DFT results

DFT (r2SCAN) gives BeLiKF$_4$ in No. 173 (element: Li) a negative of the relaxation volume of the lowest-energy Li vacancy of -7.6 Å^3 and a M$_{tot}$(cell with one Li atom removed) − M$_{tot}$(pristine cell) of 1 μB.

DFT (r2SCAN) predicts that Ti$_2$Ge in No. 140 has a magnetic moment per atom of 0.00 μB/atom.

DFT (r2SCAN) predicts that langasite-type ZrGa$_5$La$_3$O$_{14}$ has a ΔH$_f$ of -2.88 eV/atom.

HSE06, with r²SCAN's spin-orbit correction gives Zn2Sn2SbP3 in C2 a calculated band gap E$_g$ in the photovoltaic cell of 1.00 eV.

r²SCAN+rVV10 predicts that MoAg$_3$Se$_4$ in No. 215 has a magnetic moment per atom of 0.12 μB/atom.

r²SCAN+rVV10 predicts that Ca$_2$Si$_5$N$_8$ in No. 9 has a ΔH$_f$ of -1.47 eV/atom.

DFT (r2SCAN) gives Li$_2$S in No. 194 a volume of 14.1 Å³/atom. As measured, Li2S (Fm-3m) has a volume of 15.62 Å³/atom (diffraction).

DFT (r2SCAN) predicts that the elpasolite ScNaRb$_2$F$_6$ (210) surface has a surface energy per unit area of 0.52 J/m2.